rev-vdW-DF2 predicts that Ga4P (P-43m) has a volume of 20.7 Å³/atom.
DFT (PBE) predicts that ordered Ga0.5Al1.5O3 (R3) has a volume of 9.1 Å³/atom.
DFT-LDA gives TiTa2Si6 (C222) (-1% uniaxial strain along [010]) a volume of 13.8 Å³/atom.
DFT (PBEsol) gives HfZr2VO8 (P-4m2) a volume of 10.5 Å³/atom.
In the lab, V2O3 (R-3c) at ambient pressure shows a volume of 9.88 Å³/atom (diffraction). MACE-MPA-0 (machine-learned potential) predicts that corundum V2O3 (at 2 GPa) (remark: doubtful: it relaxed to a cell whose proportions differ from the given one's by over 8%) has a volume of 10.5 Å³/atom.
vdW-DF predicts that AuNiSn2 (P-3m1) has a volume of 21.7 Å³/atom.
DFT (PBE) predicts that ordered CdSe0.2Te0.8 (R3m) has a volume of 35.2 Å³/atom.
PET-OMat-S (machine-learned potential) gives TaSiGe2 (P-4m2) a volume of 23.4 Å³/atom.